hexagonal ErGaO₃ was studied in HSE, where its E_f equals -2.9 eV per atom.
L12 Fe₃Ga in Pm-3m was studied in r²SCAN, where its mass density equals 8.16 g/cm³, its energy relative to competing phases equals -26 meV atom⁻¹, its atomisation energy per atom equals 4.33 eV per atom and its density of states at the Fermi level equals 0.39 per eV per atom.
rhombohedral ZrGeO₃ in R-3 was studied in HSE06, with r2SCAN's spin-orbit correction, where its calculated cell absorber E_g equals 2.89 eV.
Within r²SCAN, β-BaHf(PO₄)₂ is found to have a G of 45 GPa and a Young's modulus of 112 GPa.
monoclinic Cd₂Sn₂AsP₃ in C2 was studied in r²SCAN, where its bulk modulus B_0 equals 62 GPa.
Within diffusion Monte Carlo on cohesion (with LDA's fixed nodes), Na2BeSe2 in Ibam is found to have an E_coh (DMC) of 3.33 eV per atom.
Within r2SCAN+rVV10, In8SbP7 in F-43m is found to have a bulk modulus B_0 of 66 GPa.
Within r²SCAN, orthorhombic MnPt₄ in Cmmm is found to have a bulk modulus B_0 of 236 GPa.
Within r²SCAN, rhombohedral Co₄GaGe₃ in R3 is found to have a G of 92 GPa and a Young's modulus of 234 GPa.
Sr3Ti6Ta2O21 in P63/mcm was studied in r2SCAN+U (remark: the magnetic order is undecided), where its magnetic moment equals 0.1 μB per atom.
Within r²SCAN, beta-LiGaO₂ is found to have a bulk modulus B_0 of 95 GPa.
Within r²SCAN, a (10-14)-oriented rhombohedral ScAl₂CON surface in R-3m is found to have a surface energy of 1.8 J/m^2.
orthorhombic Li₃Sr₃Ni₄N₄ in Immm was studied in r²SCAN, where its E_f equals -0.6 eV per atom.
tetragonal MgNi₄As₂ in P4₂/mnm was studied in r²SCAN, where its E_f equals -0.3 eV per atom.
rhombohedral Rb₂Mg₃H₈ in R-3m was studied in HSE, where its calculated band gap equals 4.2 eV.
Li4ZnN2 in R-3m was studied in r²SCAN, where its bulk modulus B_0 equals 70 GPa.
Within a fit to the RPA's screening (on r2SCAN's bands), ZnAlAsSe in R3m is found to have a screening parameter of 1.20 Å⁻¹.
Within r2SCAN+rVV10, rhombohedral YBiO₃ in R3c is found to have a G of 22 GPa and a Young's modulus of 59 GPa.
trigonal BiInTe in P3m1 was studied in HSE, where its calculated band gap equals 0.0 eV.
Within r²SCAN, rock-salt LaS is found to have an atomic volume of 26 A^3/atom. In the lab, it shows a volume of 24.24 Å³/atom (diffraction).
Ti3MoGa2 in P1 (no spin) was studied in r²SCAN, where its mass density equals 6.59 g/cm³, its atomisation energy per atom equals 4.44 eV per atom and its density of states at the Fermi level equals 0.91 per eV per atom.
Within r²SCAN, cubic Sr₆P₃N in Ia-3 is found to have a bulk modulus B_0 of 37 GPa.
monoclinic CeY₄S₇ in Cm was studied in r²SCAN, where its bulk modulus B_0 equals 77 GPa.
orthorhombic Cd₂ZnS₃ in Imm2 was studied in r²SCAN, where its bulk modulus B_0 equals 66 GPa.
wurtz-stannite Cu₂HgSiS₄ was studied in HSE06 with spin-orbit coupling, where its calculated band gap equals 1.6 eV.
olivine Co₂SiO₄ was studied in PBEsol+DMFT at 600 K, where its DMFT fractional weight of one magnetic ion species in the states at the poorer gap edge equals 89 % and its DMFT lasting moment m averaged over the Co sites equals 2.89 μ_B.
Within r²SCAN, a (211)-oriented tetragonal ZrPt₈ surface in I4/mmm is found to have a vacuum work function of 5.0 eV.
Within r2SCAN+rVV10, In2Te2Se in Cc is found to have an E_f of -0.5 eV per atom.
Within r²SCAN, ReRh2Pt2 in I4/mmm is found to have a magnetic moment of 0.0 μB per atom.
tetragonal LaThH₄ in P4/mmm was studied in r²SCAN, where its E_f equals -0.7 eV per atom.
a (332)-oriented tetragonal Ta₄NiGa surface in P4/nbm (spin-paired calculation) was studied in r²SCAN, where its surface energy equals 2.7 J/m^2.
Within r²SCAN, Hf3Al4C6 in R-3m is found to have a G of 151 GPa and a Young's modulus of 364 GPa.